Compound  Symmetry  experiment  Theory  Volume per atom [Å³/atom]
Co2OsSi4  I41/a  -  DFT-r2SCAN  12.9
TlAl3As4  I-42m  -  r²SCAN+rVV10  24.2
YFe3IrAs12  R-3  -  DFT-r2SCAN  17.0
Cu2PuO4  I41/a  -  r²SCAN+U  11.3
Li3TlF6  Pna21  -  r²SCAN+rVV10  10.8
YAgTe2  P-421m  -  r²SCAN+rVV10  29.4
TaSe2  R-3m  TaSe2 (P63/mmc): volume = 21.67 Å³/atom (diffraction)  rev-vdW-DF2  22.3
Nb8V2Tc4O7  P4/mmm  -  DFT-r2SCAN  12.9
PtP2  R-3m  PtP2 (Pa-3): volume = 15.40 Å³/atom (diffraction)  HSE06+D3  16.6
Ca4C  Pm-3m  -  DFT-r2SCAN  29.9
Li2Ni6IrH9  P-31m  -  DFT-r2SCAN  6.6
YPdSi2  Cmcm  -  r²SCAN+rVV10  17.7
hexagonal ZnS  -  volume = 19.81 Å³/atom (diffraction)  r²SCAN+rVV10  19.4
Nd3GeS2  Immm  -  DFT-r2SCAN  25.5
RaPrCuS3  Cmcm  -  r²SCAN+rVV10  25.2
CaHgTi2O6  Pmc21  -  DFT-r2SCAN  11.4
ZrNF  Pmmn  -  DFT-r2SCAN  13.0
CrBeC2  I-42d  -  DFT-r2SCAN  9.8
Hf3Bi  I-4  -  r²SCAN+rVV10  22.9
Cs2CdSnTe4  C2/c  -  r²SCAN+rVV10  42.9
LiNdTe5Se  Pmmn  -  vdW-DF3-opt2  29.2
Na3CaLaN  P3m1  -  vdW-DF-cx  29.8
ZnAlNOF6  C2/m  -  r²SCAN+rVV10  12.4
CdZnGeSe4  I-4  -  DFT-r2SCAN  26.6
Cu6CdZn5  P-3m1  -  DFT-r2SCAN  13.0
KNbTe2  P21/m  -  r²SCAN+rVV10  28.1
Re2BeB2  P4/mbm  -  DFT-r2SCAN  9.5
Cu2Be4SiO8  P42/mcm  -  r²SCAN+U  8.6
Ca6NbO8  Cmmm  -  DFT-r2SCAN  14.0
Ag3SnGe4P6  Fmm2  -  DFT-r2SCAN  20.4
Sr7Mn4O15  P21/c  -  r²SCAN+U  13.1
PtAu2O6  Pnnm  -  DFT-r2SCAN  11.5